At the r2SCAN+D3(BJ) level, VW₄S₉Te (#160) shows a magnetic moment of 0.06 μB/atom.
At the PBE level, Pd₁₄Ni₆Sb₇ (#148) shows a lattice constant a of 11.76 Å and a lattice constant c of 10.90 Å.
At the PBEsol level, CsKH₂Cl₄ (#97) shows a formation energy of -1.33 eV/atom.
At the r2SCAN level, Nb₂MoAu₂ (#139) shows a density of 13.09 g/cm³, a mean distance to the nearest neighbour of 2.809 Å, a lattice constant a of 3.345 Å, a lattice constant c of 15.32 Å and a mean distance from the Mo site to its 14 nearest neighbours of 2.990 Å.
At the PBEsol level, rutile VO₂ (#136) shows a volume of 9.7 Å³/atom. Measurements on VO2 (P42/mnm) find a volume of 9.77 Å³/atom (diffraction).
According to r2SCAN, Ba₂CoPtN (#123) (keeping the Ca₂CoPtN lattice) has a mean distance to the nearest neighbour of 2.295 Å and a mean distance from the Ba site to its 2 nearest neighbours of 2.493 Å.
According to MACE-MPA-0 (machine-learned potential), CaZnTi₄O₈ (#38) has a formation energy of -2.81 eV/atom.
According to HSE06, LaY2Sc3O9 (Cm) has a density of 5.121 g/cm³, a mean distance to the nearest neighbour of 2.134 Å, a lattice constant a of 13.66 Å, a lattice constant b of 3.379 Å, a lattice constant c of 8.488 Å and a β of the conventional cell of 99.69 °.
According to r2SCAN+D3(BJ), Pt3NiS8 (R-3m) (+2.4% biaxial strain in the (10-10) plane, other dimensions held) has an energy relative to the unstrained cell of 7.767 meV/atom and a mean in-plane stress, positive in tension of 2.706 GPa.
At the r2SCAN+D3(BJ) level, β-TeO₂ (-0.8% [001] uniaxial strain) shows a computed band gap of 2.56 eV. Experimentally, unstrained TeO2 (Pbca) has an optical gap of 3.7 eV (optical absorption).
According to r2SCAN, Ir₃Cu₂Zn₃ (#71) (keeping the Ni₃Cu₂Zn₃ lattice) has a mean distance to the nearest neighbour of 2.413 Å and a mean distance from the Ir site to its 14 nearest neighbours of 2.645 Å.
According to PBEsol, Ru₅RhPt₂ (#156) (+0.75% [112̄0] uniaxial strain) has a volume of 13.8 Å³/atom.